First-principles data

| Crystal | Symmetry | Case | expt. | Functional | Result |
|---|---|---|---|---|---|
| tetragonal Mg2Zn3S4Se | I-4m2, tetragonal | (100) facet, 3.9 Å slab | - | DFT (r2SCAN) | calculated direct gap Eg,dir 3.325 eV |
| Bi2STeI2 | Pm | sheet, 1 layer | - | HSE06+D3 | calculated direct gap Eg,dir 2.414 eV |
| tetragonal BaHAt | P4/nmm, tetragonal | - | - | DFT (r2SCAN) | calculated direct gap Eg,dir 3.103 eV |
| tetragonal NaAlH4 | I41/a, tetragonal | - | - | HISS | calculated direct gap Eg,dir 6.512 eV |
| cubic CaHe2ZrF6 | Fm-3m, cubic | (110) facet, 12.1 Å slab | - | HSE12 | calculated direct gap Eg,dir 8.635 eV |
| trigonal BiSeBr | P3m1, trigonal | - | BiSeBr (Pnma): smallest direct gap 1.54 eV (film, room-temperature photoluminescence peak) | HSE06+D3 | calculated direct gap Eg,dir 1.994 eV; reciprocal of the direction-averaged inverse hole effective mass 0.993 mₑ |
| monoclinic Rb2In2As2O | C2/m, monoclinic | - | - | HSEsol | calculated direct gap Eg,dir 1.411 eV |
| hexagonal CdZn2S2Se | P63mc, hexagonal | (10-10) facet, 6.8 Å slab | - | DFT (r2SCAN) | calculated direct gap Eg,dir 2.246 eV |
| orthorhombic ordered Cd0.6Hg0.4Te | Imm2, orthorhombic | (100) facet, 9.2 Å slab | - | hybrid DFT (HSE06) | calculated direct gap Eg,dir 1.748 eV |
| monoclinic Cu2HgSiSSe3 | Cm, monoclinic | - | - | PBEsol+U | calculated direct gap Eg,dir 0.526 eV |
| monoclinic CsSnCl3 | P21/c, monoclinic | (001) facet, 7.7 Å slab | CsSnCl3 (P21/c): optical gap 3.33 eV (at room temperature, by UV-visible absorption spectroscopy, on a powder) | DFT (r2SCAN) | calculated direct gap Eg,dir 3.241 eV |
| PbCd2ZnSe4 | Cm | (010) surface, 4.2 Å film | - | hybrid DFT (HSE06) | calculated direct gap Eg,dir 3.224 eV |
| tetragonal LiCl | P42/mnm, tetragonal | (100) facet, 13.1 Å slab | bulk LiCl (Fm-3m): band gap 9.5 eV (approximate, exciton absorption not clearly separated, optical absorption) | hybrid DFT (HSE06) | calculated direct gap Eg,dir 7.133 eV |
| rhombohedral InAl4AsSb4 | R3m, rhombohedral | (11-20) facet, 6.5 Å slab | - | hybrid DFT (HSE06) | calculated direct gap Eg,dir 0.782 eV |
| orthorhombic HgZn3STe3 | Amm2, orthorhombic | (010) facet, 17.0 Å slab | - | hybrid DFT (HSE06) | calculated direct gap Eg,dir 0.996 eV |
| tetragonal MgAg2GeS4 | I-4, tetragonal | (100) facet, 11.3 Å slab | - | HISS | calculated direct gap Eg,dir 3.015 eV |
| tetragonal MgAl2GeN4 | I-42m, tetragonal | (100) facet, 9.0 Å slab | - | hybrid DFT (HSE06) | calculated direct gap Eg,dir 0.829 eV |
| Pb3S2Br2 | - | slab cut parallel to the (001) plane, thickness t ≈ 8 Å (ordered-cell indices) | - | hybrid DFT (HSE06) | calculated direct gap Eg,dir 2.384 eV |
| rhombohedral BaTiF6 | R-3m, rhombohedral | (11-20) facet, 11.1 Å slab | - | DFT (PBEsol) | calculated direct gap Eg,dir 4.393 eV |
| TiGeO4 | C2/m | (100) surface, 9.3 Å film | - | r2SCAN+D3(BJ) | calculated direct gap Eg,dir 2.676 eV |
| rhombohedral CdZn4S2Se3 | R3m, rhombohedral | - | - | DFT-LDA | calculated direct gap Eg,dir 0.945 eV |
| hexagonal MgO | P63mc, hexagonal | (11-20) facet, 6.5 Å slab | bulk MgO (Fm-3m): band gap 7.77 eV | DFT (PBEsol) | calculated direct gap Eg,dir 3.001 eV |
| monoclinic FrGaS2 | C2/c, monoclinic | (001) facet, 8.2 Å slab | - | hybrid DFT (HSE06) | calculated direct gap Eg,dir 3.610 eV |
| tetragonal ordered Mg0.5Zn0.5O | P4/nmm, tetragonal | (100) facet, 6.0 Å slab | Mg0.5Zn0.5O (alloy, P63mc): band gap 4.5 eV (film) | HISS | calculated direct gap Eg,dir 3.187 eV |
| barite-type TlO4Cl | - | (001) facet, 3.7 Å slab | - | DFT (r2SCAN) | calculated direct gap Eg,dir 5.136 eV |
| CdZn2SeTe2 | I-4m2 | - | - | HSEsol | calculated direct gap Eg,dir 1.548 eV; reciprocal of the direction-averaged inverse hole effective mass 0.235 mₑ |
| monoclinic ordered MoSe1.5Te0.5 | P2/m, monoclinic | nanosheet, 2 layers thick | MoSe1.5Te0.5 (alloy, P63/mmc): optical gap 1.42 eV (1 layer, photoluminescence peak) | HSE06+D3 | calculated direct gap Eg,dir 1.799 eV |
| tetragonal YCuOSe | P4/nmm, tetragonal | - | optical gap 2.58 eV (polycrystal, bulk) | hybrid DFT (HSE06) | calculated direct gap Eg,dir 2.394 eV; reciprocal of the direction-averaged inverse hole effective mass 0.578 mₑ |
| hexagonal PbAt2 | P63mc, hexagonal | nanosheet, number of layers: 1 | - | DFT (PBEsol) | calculated direct gap Eg,dir 2.341 eV |
| tetragonal K2CdSnS4 | I-42m, tetragonal | (001) facet, 13.4 Å slab | - | TASK | calculated direct gap Eg,dir 1.208 eV |
| monoclinic InGa2AsSb2 | Cm, monoclinic | (010) facet, 6.5 Å slab | - | HSEsol | calculated direct gap Eg,dir 1.111 eV |
| trigonal PdTl2F6 | P-3m1, trigonal | (10-11) facet, 10.4 Å slab | - | hybrid DFT (HSE06) | calculated direct gap Eg,dir 3.752 eV |